Simulation summary

Within HSE06@PBE, GeSi₂N₄ (Pm) (-2.4% biaxial strain parallel to (100)) is found to have a calculated smallest direct gap of 5.600 eV.
Within r2SCAN, Ta5Nb (P2/m) (+1% biaxial strain in the (001) plane) is found to have a density of states within about 0.2 eV of the Fermi level of 1.252 states/eV per atom, an energy relative to the unstrained cell of 2.980 meV/atom and a mean in-plane stress, positive in tension of 2.658 GPa.
Within PET-OMat-S (machine-learned potential), InGaN2 (P4/mmm) is found to have a volume of 11.6 Å³ per atom.
Within r²SCAN+D3(BJ), bismuth telluride chloride (BiTeCl) (P6₃mc) (+1.5% strain along [0001], no Poisson relaxation) is found to have a mean distance to the nearest neighbour of 2.989 Å, a shortest distance from Bi to its first shell of neighbours of 2.976 Å and a longest distance from Bi to its first shell of neighbours of 3.016 Å.
V₃Ga₃N₈ (Pm) (under uniaxial strain of +3% in the [001] direction) was studied in HSE06, where its calculated smallest direct gap equals 1.671 eV.
In experiments on CrNaSe2 (R-3m) at ambient pressure, the saturation moment per atom is 0.75 μB (single crystal, in a saturating field, 2 K, SQUID magnetometry). Within PBEsol, CrNaSe₂ (C2/m) (under an applied pressure of 3 GPa) (remark: not the ground state) is found to have a net magnetic moment of 0.00 μB per atom.
Within r2SCAN, Al₁₂CuIr₃ (Pmm2) is found to have a lattice constant a of 4.391 Å, a lattice constant b of 7.699 Å, a lattice constant c of 7.199 Å, a density of 6.577 g/cm³, a mean distance to the nearest neighbour of 2.486 Å and a shortest distance from Cu to its first shell of neighbours of 2.404 Å.
Ca3GeS (Pm-3m) was studied in PBE, where its volume equals 29.1 Å³ per atom.